First-principles data

| formula | space group | theory | bulk modulus [GPa] | observed |
|---|---|---|---|---|
| AlGaHgGeAs4 | Pc | r²SCAN | 68 | - |
| TiRh2PbO6 | C2/m | r²SCAN | 102 | - |
| YB4 | P4/mbm | r²SCAN | 184 | bulk modulus 185 GPa (powder, high-pressure X-ray diffraction) |
| beta-TiCl3 | - | r2SCAN+U+rVV10 | 16 | - |